Calculated properties

We ran MACE-MPA-0 (a learned potential that was trained on PBE), at its own relaxed structure and not DFT's on half-Heusler ZrNiSn (F-43m) and found that its volume is 19.3 Å^3/atom. Experimentally, it has a volume of 18.91 Å³/atom (diffraction).
When Rb2Zn3(SeO3)4 (No. 14) is calculated with vdW-DF-cx, the volume is 17.3 Å^3/atom. In the lab, it shows a volume of 17.32 Å³/atom (293 K, diffraction).
When Tl2Ba2CaCu2O8 (I4/mmm) is calculated with vdW-DF3-opt2, the volume is 14.7 Å^3/atom. In experiments on it, the volume is 14.52 Å³/atom (diffraction).
When trigonal lithium hexafluorozirconate is calculated with HSE06, the volume is 11.2 Å^3/atom. When it is measured, the volume is 11.12 Å³/atom (diffraction).
We ran PBEsol on rock-salt CaO (Fm-3m) and found that its volume is 13.5 Å^3/atom. Experiment gives it a volume of 13.92 Å³/atom (298 K, diffraction).
We ran HSE06 on NaCl-type rubidium iodide and found that its volume is 51.7 Å^3/atom. In the lab, it shows a volume of 49.21 Å³/atom (diffraction).
We ran PET-OMATPES (a learned potential that was trained on r2SCAN), at its own relaxed structure and not DFT's on rock salt europium(II) sulfide and found that its volume is 25.1 Å^3/atom. Measurements on it find a volume of 26.58 Å³/atom (diffraction).
We ran PBE+D3 on D022 TaPd3 and found that its volume is 15.0 Å^3/atom. When it is measured, the volume is 15.01 Å³/atom (diffraction).
When lanthanum vanadate (No. 14) is calculated with PBEsol, the volume is 13.6 Å^3/atom. In the lab, LaVO4 (P21/c) shows a volume of 13.90 Å³/atom (293 K, diffraction).
We ran PBE0 on Nb3Se5Cl7 (No. 11) (remark: it relaxed far from the starting structure) and found that its volume is 31.2 Å^3/atom. Experiment gives it a volume of 24.81 Å³/atom (diffraction).
We ran BLYP on lillianite (Pb3Bi2S6) and found that its volume is 28.7 Å^3/atom. Measurements on Pb3Bi2S6 (Cmcm) find a volume of 25.89 Å³/atom (diffraction).
We ran PBEsol on rock salt sodium bromide and found that its volume is 26.1 Å^3/atom. Measurements on NaBr (Fm-3m) find a volume of 26.64 Å³/atom (diffraction).
When rock-salt SrO (Fm-3m) is calculated with HSE06+D3, the volume is 16.5 Å^3/atom. When it is measured, the volume is 17.01 Å³/atom (diffraction).
When W5B21 (No. 176) is calculated with vdW-DF-cx, the volume is 8.5 Å^3/atom.
We ran PBE+D3 on α-lanthanum and found that its volume is 34.3 Å^3/atom. Experiment gives it a volume of 37.42 Å³/atom (diffraction).
We ran PBEsol on KEuSiS4 (P21) and found that its volume is 24.6 Å^3/atom. In the lab, KEuSiS4 (P21) shows a volume of 24.64 Å³/atom (170 K, diffraction).
We ran r2SCAN on Pb3BiV3O12 (No. 9) and found that its volume is 16.5 Å^3/atom.
When uranium trialuminide (No. 221) is calculated with r2SCAN-L, the volume is 20.2 Å^3/atom. Experimentally, it has a volume of 19.23 Å³/atom (diffraction).
We ran rVV10 on iridium diselenide (No. 62) and found that its volume is 20.9 Å^3/atom. In the lab, it shows a volume of 19.35 Å³/atom (diffraction).
We ran HSE06 on AsSeI (P21/c) and found that its volume is 34.5 Å^3/atom. Measurements on it find a volume of 30.09 Å³/atom (diffraction).
When tetragonal CsPb2Br5 (I4/mcm) is calculated with revTPSS, the volume is 35.5 Å^3/atom.
When alpha-ThC2 (C2/c) is calculated with PET-OMat (a learned potential that was trained on PBE), at its own relaxed structure and not DFT's, the volume is 15.7 Å^3/atom. As measured, it has a volume of 14.69 Å³/atom (diffraction).
We ran RPBE on TbVO4 (I41/amd) and found that its volume is 14.2 Å^3/atom. When TbVO4 (I41/amd) is measured, the volume is 13.44 Å³/atom (diffraction).
We ran r2SCAN+rVV10 on lead chromate (No. 14) and found that its volume is 14.3 Å^3/atom. Experimentally, it has a volume of 14.62 Å³/atom (diffraction).
When trimanganese tetraoxide (No. 141) is calculated with SCAN, the volume is 11.1 Å^3/atom. As measured, Mn3O4 (I41/amd) has a volume of 11.16 Å³/atom (diffraction).
We ran MS2 on rhombohedral sulphur and found that its volume is 27.7 Å^3/atom. In the lab, it shows a volume of 23.56 Å³/atom (183 K, diffraction).
When Fe3P (I-4) is calculated with PBE+D3, the volume is 10.8 Å^3/atom.
We ran vdW-DF2 on Tl2CeP2S7 (No. 14) and found that its volume is 28.9 Å^3/atom. In experiments on it, the volume is 25.06 Å³/atom (175 K, diffraction).
When CaMg2Bi2 (No. 164) is calculated with OFR2, the volume is 29.3 Å^3/atom. When CaMg2Bi2 (P-3m1) is measured, the volume is 29.57 Å³/atom (173 K, diffraction).
When PtAs2 (Pa-3) is calculated with r2SCAN, the volume is 18.1 Å^3/atom. Experimentally, it has a volume of 17.70 Å³/atom (diffraction).
When orthorhombic barium carbonate (No. 62) is calculated with r2SCAN, the volume is 15.5 Å^3/atom. Experimentally, it has a volume of 15.23 Å³/atom (diffraction).
When LaAgSb2 (P4/nmm) is calculated with PBE+D3, the volume is 25.6 Å^3/atom.